{"formula": "Zr4GeN2", "sg": "Cmcm", "xc": "r²SCAN", "atomic volume [Å³/atom]": 15.6}
{"formula": "B2 TiIr", "lab value": "TiIr (P4/mmm): volume = 14.74 Å³/atom (diffraction)", "xc": "r²SCAN", "atomic volume [Å³/atom]": 15.0}
{"formula": "mercury indium sulfide (Hg5In2S8)", "sg": "I-4m2", "xc": "r²SCAN", "atomic volume [Å³/atom]": 25.9}
{"formula": "strontium yttrium oxide (Sr2YO3)", "sg": "Immm", "xc": "r²SCAN", "atomic volume [Å³/atom]": 15.8}
{"formula": "copper barium tin sulfide", "sg": "P3121", "xc": "r²SCAN", "atomic volume [Å³/atom]": 23.1}
{"formula": "Rb2BaNb2O7", "sg": "I4/mmm", "xc": "r²SCAN", "atomic volume [Å³/atom]": 15.5}
{"formula": "lanthanum nickel ruthenium oxide (La2NiRuO6)", "sg": "P21/c", "lab value": "volume = 12.25 Å³/atom (diffraction)", "xc": "r2SCAN+U", "atomic volume [Å³/atom]": 12.3}
{"formula": "WGe2", "sg": "Pnma", "xc": "revTPSS", "atomic volume [Å³/atom]": 15.5}
{"formula": "ScGeO", "sg": "P4/nmm", "xc": "r²SCAN", "atomic volume [Å³/atom]": 15.6}
{"formula": "La3Si6N11", "sg": "P4bm", "lab value": "volume = 12.59 Å³/atom (293 K, diffraction)", "xc": "r2SCAN+rVV10", "atomic volume [Å³/atom]": 12.5}
{"formula": "titanium tantalum carbide (Ti7TaC8)", "sg": "Fm-3m", "xc": "r²SCAN", "atomic volume [Å³/atom]": 10.3}
{"formula": "Nd2NCl2", "sg": "P-3m1", "xc": "r2SCAN+rVV10", "atomic volume [Å³/atom]": 22.8}
{"formula": "ZnScGaO4", "sg": "R3m", "xc": "r²SCAN", "atomic volume [Å³/atom]": 11.3}
{"formula": "TlBaAg2Te4", "sg": "I4mm", "xc": "r2SCAN+rVV10", "atomic volume [Å³/atom]": 30.4}
{"formula": "bismuth gallium oxide (Bi2GaO5)", "sg": "C2/c", "xc": "HSE06", "atomic volume [Å³/atom]": 15.5}
{"formula": "barium strontium indium oxide (BaSr2In6O12)", "sg": "P-6", "xc": "HSE06", "atomic volume [Å³/atom]": 13.6}
{"formula": "titanium niobium boride (TiNbB2)", "sg": "Amm2", "xc": "r²SCAN", "atomic volume [Å³/atom]": 11.0}
{"formula": "Sc3TiO6", "sg": "R-3", "xc": "r²SCAN", "atomic volume [Å³/atom]": 11.7}
{"formula": "MnPd5Si", "sg": "P4/mmm", "xc": "r2SCAN+rVV10", "atomic volume [Å³/atom]": 14.8}
{"formula": "Sb4S3", "sg": "R-3m", "xc": "r2SCAN+D4", "atomic volume [Å³/atom]": 26.7}
{"formula": "titanium tin carbide (Ti4SnC3)", "sg": "P63/mmc", "xc": "r²SCAN", "atomic volume [Å³/atom]": 12.5}
{"formula": "mercury(II) fluoride", "sg": "Fm-3m", "lab value": "volume = 14.17 Å³/atom (diffraction)", "xc": "r2SCAN+rVV10", "atomic volume [Å³/atom]": 14.1}
{"formula": "LaGe", "sg": "Pnma", "lab value": "LaGe (Cmcm): volume = 26.46 Å³/atom (diffraction)", "xc": "r²SCAN", "atomic volume [Å³/atom]": 26.9}
{"formula": "CsHgBrCl2", "sg": "P4/mmm", "xc": "r2SCAN+rVV10", "atomic volume [Å³/atom]": 31.0}